compound  space group  system  expt.  method  computed band gap E_g [eV]
tetragonal Au₄PdCa₅  P4/mmm  -  -  vdW-DF3-opt1  0.00
MnAg3Se4  I-42m  -  -  HSE06 hybrid DFT  0.00
K3InBr4  I4/mmm  -  -  r2SCAN meta-GGA  2.72
rhombohedral Zn₂HgMg₂Se₅  R3m  (112̄0)-oriented surface, 8.3 Å film  -  HSE06 hybrid DFT  2.53
SmRu2Ge2  I4/mmm  -  -  DFT (PBEsol)  0.00
ilmenite-type TiZnO₃  R3̄  (101̄1)-oriented surface, 16.7 Å film  bulk TiZnO3 (R-3): band gap 3.1 eV  r2SCAN meta-GGA  3.23
monoclinic VRb₂F₂Cl₄  C2/m  (110)-oriented surface, 22.4 Å film  -  HSE06 hybrid DFT  3.13
Na2LaYS4  P2/m  -  -  HSE06 hybrid DFT  3.30
monoclinic ZnAg₄  C2/m  (100)-oriented surface, 9.5 Å film  -  HSE06 hybrid DFT  0.00
monoclinic Ga₂S₂Te  Cc  (010)-oriented surface, 13.9 Å film  -  HSE06 hybrid DFT  1.80
rhombohedral Ga₃B₂NP₄  R3m  (112̄0)-oriented surface, 3.4 Å film  -  HISS+SOC  3.01
TaNbNi2Si2  Pmn21  -  -  HISS  0.00
Zr3TiS4Se4  -  sheet  -  HSE03  0.72
InAl2P2As  Cm  (010) surface, 6.0 Å film  -  HSE06 hybrid DFT  1.19
tetragonal GaIn₄NAs₄  I4̄  (100)-oriented surface, 18.2 Å film  -  HSE03  0.93
Ga₂Ti  -  film, in (001) orientation,, about 12 Å thick  -  DFT-LDA  0.00
Ga₃Pt₂Sc₃  -  film, in (101̄0) orientation,, about 12 Å thick (on the ordered crystal's own axes)  -  HISS  0.00
tetragonal SnPd₂U₂  P4/mbm  -  band gap 0 eV (a metal, no gap)  GAM  0.00
triclinic PbSn₃Li₂Cl₁₀  P1  -  -  HSE06 hybrid DFT  3.41
rhombohedral CdCl₂  R3̄m  free-standing 2D crystal, 5 layers  bulk CdCl2 (R-3m): band gap 6.4 eV (single crystal, near-normal-incidence reflectance)  HSE06@PBE  4.91
tetragonal NiFe₂W  I4̄m2  -  -  PBEsol+DMFT  0.00
Au6Ag5Ge  Immm  -  -  DFT (PBEsol)  0.00
cubic CaSrSi  F4̄3m  (110)-oriented surface, 5.2 Å film  -  HSE06 hybrid DFT  0.70
tetragonal Lu₄SrBa₅O₁₀Te₂  I4mm  -  -  HSE06 hybrid DFT  3.09
cubic CeCs₂Cl₆  Fm3̄m  -  -  HISS  4.00
Cr2Se2ClI  Pmm2  sheet, 2 layers  -  HSEsol  0.41
cubic PbRa₂TeO₆  Fm3̄m  (110)-oriented surface, 6.2 Å film  -  HISS  4.26
monoclinic HgAu₄Hf  C2/m  -  -  HSE06 hybrid DFT  0.00
monoclinic TiHfTe₄  P2/m  free-standing 2D crystal, 1 layer  -  TASK  0.00
rhombohedral MoRbBr₆  R3̄m  -  -  HSE06 hybrid DFT  1.00
orthorhombic NiFe₅Hf₆  Immm  (001)-oriented surface, 13.2 Å film  -  HISS  0.00
MnCuO2  I4122  -  -  DFT (PBEsol)  0.00